Computed values

When trigonal ordered In0.75Al0.25N (space group No. 156) (on the lattice of Ga3AlN4) is calculated with LDA, the calculated band-gap energy is 0.87 eV.
When Li4Cl3Br (space group Cmmm) (-2% uniaxial strain along [100]) is calculated with HSE06@PBE, the calculated band-gap energy is 6.68 eV.
We ran LDA on rhombohedral PbSiAs2 (space group No. 160) and found that its calculated band-gap energy is 0.00 eV.
We ran HSE06@PBE on rhombohedral ordered Ge0.5Si2.5N4 (space group No. 166) (at 6 GPa) and found that its calculated band-gap energy is 3.74 eV.
When Sn3SiC4 (space group P-43m) is calculated with HSE06@PBE, the calculated band-gap energy is 2.40 eV.
When trigonal La3YO6 (space group No. 156) (+1% biaxial strain in the (0001) plane) is calculated with PBE, the calculated band-gap energy is 3.88 eV.
We ran HSE06@PBE on monoclinic ordered Mg0.5Zn0.5Se (space group No. 8) (-0.8% biaxial strain in the (100) plane) and found that its calculated band-gap energy is 2.98 eV.
We ran PBE on a sheet of PtSe2 and found that its calculated band-gap energy is 1.37 eV.
When monoclinic BeCd4Se2Te3 (space group No. 8) (+2% uniaxial strain along [001]) is calculated with revTPSS, the calculated band-gap energy is 0.75 eV.
When tetragonal SnMgO2 (space group No. 99) is calculated with HSE06@PBE, the calculated band-gap energy is 2.27 eV.
We ran PBEsol on monoclinic ordered In1.5Al0.5O3 (space group No. 8) and found that its calculated band-gap energy is 1.12 eV.
When cinnabar-type HgTe is calculated with GW (G0W0@LDA), the calculated band-gap energy is 0.68 eV. Experimentally, HgTe (phase not stated) has a band gap of 0.0 eV (zero-gap material).
When trigonal Ta2Nb3MoC6 (space group No. 156) (-1% biaxial strain in the (11-20) plane) is calculated with PBEsol, the calculated band-gap energy is 0.00 eV.
We ran PBE+D3(BJ) on an isolated sheet of ordered In0.5Ga0.5Te and found that its calculated band-gap energy is 1.40 eV.
When trigonal LiInS2 (space group No. 156) is calculated with PBEsol, the calculated band-gap energy is 0.64 eV. In the lab, LiInS2 (Pna21) shows a band gap of 3.59 eV (298 K).
When monoclinic ordered In0.5Ga0.5N (space group No. 8) (-0.8% uniaxial strain along [100]) is calculated with PBE0@PBE, the calculated band-gap energy is 1.89 eV. In the lab, In0.5Ga0.5N (alloy, wurtzite, P63mc) shows a band gap of 1.75 eV (film, 295 K, optical absorption).
When monoclinic Ga2Al2N3As (space group No. 6) (-1% uniaxial strain along [100]) is calculated with PBEsol, the calculated band-gap energy is 0.00 eV.
When Ga4InN5 (space group R-3m) (-1% biaxial strain in the (0001) plane) is calculated with PBEsol, the calculated band-gap energy is 0.56 eV. Measurements on In0.20Ga0.80N (alloy, P63mc) find a band gap of 2.4 eV (film, 298 K, n-type, corrected for Fermi energy using interpolated electron mass, resonant Raman scattering).
We ran PBE on tetragonal InNbO4 (space group No. 115) and found that its calculated band-gap energy is 2.05 eV.
We ran PBEsol on monoclinic Ta3Mo2CrN6 (space group No. 12) and found that its calculated band-gap energy is 0.00 eV.
When tetradymite-type Bi2SeTe2 (space group No. 166) is calculated with HSE06, the calculated band-gap energy is 0.51 eV. Experimentally, Bi2SeTe2 (R-3m) has a band gap of 0.3 eV.
We ran WC on cubic TiCoBi (space group No. 216) (on the lattice of ZrCoBi) and found that its calculated band-gap energy is 0.85 eV.
We ran PBEsol on tetragonal BaSrRuO4 (space group No. 107) (-3% biaxial strain in the (001) plane) and found that its calculated band-gap energy is 0.00 eV.
We ran PBE0@PBE on an isolated sheet of WSSe (-0.8% biaxial strain in its plane) and found that its calculated band-gap energy is 2.96 eV.